First-principles data

r2SCAN meta-GGA run on Cs4Au2O [C2/m] finished: ρ_calc = 5.85 g/cm^3, energy relative to competing phases = 33 meV/atom, crystal binding energy relative to isolated atoms = 2.45 eV per atom
revPBE+D3 run on cyanogen chloride [Pmmn] finished: volume per atom = 21 Å^3/atom; vs observed: volume = 21.63 Å³/atom (diffraction)
r2SCANh run on CaWO4 [I41/a] finished: volume per atom = 13 Å^3/atom; vs observed: volume = 13.04 Å³/atom (298 K, diffraction)
r2SCAN+U run on MnWO3F3 [P1] finished: volume per atom = 13 Å^3/atom
r2SCAN meta-GGA run on Cu5Zn2O8 [Immm] finished: ΔHf = -0.9 eV per atom
r2SCAN+rVV10 run on KBe2F5 [P31m] finished: rigidity modulus = 20 GPa, Young modulus = 49 GPa
derived from the RPA on formation and cohesion (on PBEsol's orbitals) run on Pt2In3 [P-3m1] finished: energy of formation of the compound per atom of indium at the RPA level = -0.91 eV
DFT (PBE) run on GdPaO4 [R-3m] finished: ρ_calc = 9.30 g/cm^3, energy relative to competing phases = -147 meV/atom, crystal binding energy relative to isolated atoms = 7.53 eV per atom
DFT (PBE) run on VSb2O5 [C2/c] finished: site magnetic moment (max.) = 0.61 Bohr magnetons, magnetization = 0.00 T, FM stabilisation energy against the most favourable competing order = -16 meV per magnetic atom
r2SCAN meta-GGA run on LaVGe [I4/mmm] finished: volume per atom = 23 Å^3/atom
PBEsol+DMFT at 600 K, paramagnetic run on TiCd [P4/nmm] finished: DMFT mass enhancement = 1.2, DMFT electronic specific heat coefficient per formula unit = 3.6 mJ/(mol K²), maximum root-mean-square z component of the instantaneous local moment in DMFT = 1.70 Bohr magnetons, DMFT long-time local moment along one axis in the paramagnetic state, maximum over sites = 0.2 Bohr magnetons
r2SCAN meta-GGA run on orthorhombic perovskite strontium plumbate finished: ion-clamped dielectric constant (r²SCAN) = 5.72
r2SCAN+rVV10 run on Y3NCl6 [P-1] finished: volume per atom = 24 Å^3/atom
r2SCAN+rVV10 run on K2CoVF6 [I4/mmm] finished: site magnetic moment (max.) = 2.44 Bohr magnetons, magnetization = 0.00 T, FM stabilisation energy against the most favourable competing order = -56 meV per magnetic atom
r2SCAN meta-GGA run on double perovskite Sr2CoFeO6 [Fm-3m] finished: magnetic moment per atom = 0.7 μB/atom; vs observed: SrFe0.5Co0.5O3 (alloy, Pm-3m): saturation moment per atom = 0.6 μB
r2SCAN+rVV10 with independent particles and HSE06's gap, at long wavelengths run on Li3GaP2 [Cmce], gap: HSE06, wavelength: 589, thickness: 500 finished: zero-frequency IPA refractive index n(0) = 2.71, static birefringence Δn (IPA) = 0.090